First-principles data

* Sr4NbSnTi2O12 (I4/mmm): LDA formation energy from the elements -3.27 eV/atom
* Cu2Ag4GaSn (Amm2): PET-OMat-S (machine-learned potential) formation energy from the elements 0.04 eV/atom
* HfZrSe3Te (Pm): LDA formation energy from the elements -1.26 eV/atom
* Ba2SrZr2Nb2O12 (R-3m): LDA (remark: doubtful: it includes the strain energy of another functional's geometry) formation energy from the elements -3.55 eV/atom
* GeSi3C3Sn (P3m1): PET-OMAD-S (machine-learned potential) formation energy from the elements 0.28 eV/atom
* HfTiSi2O8 (I-4m2): SevenNet-l3i5 (machine-learned potential) formation energy from the elements -2.97 eV/atom
* MnFeAl2F10 (C2/m): PBE formation energy from the elements -2.91 eV/atom
* β-nickel sulphide: SevenNet-l3i5 (machine-learned potential) formation energy from the elements -0.37 eV/atom [measured: formation enthalpy = -82 kJ/mol, or -0.425 eV/atom (millerite, 298.15 K)]
* TaMo4 (Fmmm): PBE (remark: doubtful: it includes the strain energy of another functional's geometry) formation energy from the elements -0.03 eV/atom
* Sr3As4 (Fdd2): PET-OMat-S (machine-learned potential) formation energy from the elements -0.94 eV/atom
* PdTa2N3Br3 (Cm), sheet, 1L nanosheet: PBE+D3(BJ) formation energy from the elements -0.45 eV/atom
* In2AlGaS2Te2 (C2): PBE formation energy from the elements -0.28 eV/atom
* marcasite sodium hyperoxide: revPBE (remark: doubtful: it includes the strain energy of another functional's geometry) formation energy from the elements -0.60 eV/atom [measured: NaO2 (cubic, Fm-3m): formation enthalpy = -260.7 kJ/mol, or -0.9007 eV/atom (298 K)]
* IrCo2Ga3 (P4/mmm): PET-OMat-S (machine-learned potential) formation energy from the elements -0.30 eV/atom
* Rb3KHg2O4 (Amm2): PBE (remark: doubtful: it includes the strain energy of another functional's geometry) formation energy from the elements -1.02 eV/atom
* Ge2SbAsTe5 (P3m1): rev-vdW-DF2 formation energy from the elements -0.08 eV/atom
* WMoIn2As2 (C2/m): PET-OMat-S (machine-learned potential) formation energy from the elements 0.28 eV/atom
* TaPtAl2 (Pmc2_1): PET-OMat-S (machine-learned potential) formation energy from the elements -0.46 eV/atom
* α-SnSe (Pnma): PBE (remark: doubtful: it includes the strain energy of another functional's geometry) formation energy from the elements -0.42 eV/atom [measured: formation enthalpy = -83.27 kJ/mol, or -0.4315 eV/atom (298 K, Knudsen effusion mass spectrometry)]
* Pb2ZrTiO6 (Amm2): PBE formation energy from the elements -2.38 eV/atom
* cuprite (red copper oxide): PBE formation energy from the elements -0.39 eV/atom [measured: formation enthalpy = -170.8 kJ/mol (298 K)]
* Ag4Li3Zn (Im-3m): r2SCAN formation energy from the elements -0.17 eV/atom
* B2 AuMg (Pm-3m): optB86b-vdW (remark: doubtful: it includes the strain energy of another functional's geometry) formation energy from the elements -0.62 eV/atom
* Sn3Ge5 (P-43m): PBE formation energy from the elements 0.04 eV/atom
* NbWGe2Si2 (Amm2): PBEsol (remark: doubtful: it includes the strain energy of another functional's geometry) formation energy from the elements -0.34 eV/atom
* GeSnSiN4 (Cm): PBE formation energy from the elements -0.08 eV/atom
* Ga4P2AsSb (R3m): PBE formation energy from the elements -0.29 eV/atom
* Mg5Zn3 (Amm2): PBEsol formation energy from the elements -0.03 eV/atom
* α-aluminum trihydride: AM05 (remark: doubtful: it includes the strain energy of another functional's geometry) formation energy from the elements 0.02 eV/atom [measured: formation enthalpy = -11.4 kJ/mol, or -0.0295 eV per atom (by calorimetry)]
* TiCuAl2 (P4/mmm): PET-MAD-S 1.6 (machine-learned potential) formation energy from the elements -0.36 eV/atom
* Ga3Al4P2As5 (Cm): PBEsol formation energy from the elements -0.41 eV/atom
* LuInAl2O6 (R3): MACE-MPA-0 (machine-learned potential) formation energy from the elements -2.92 eV/atom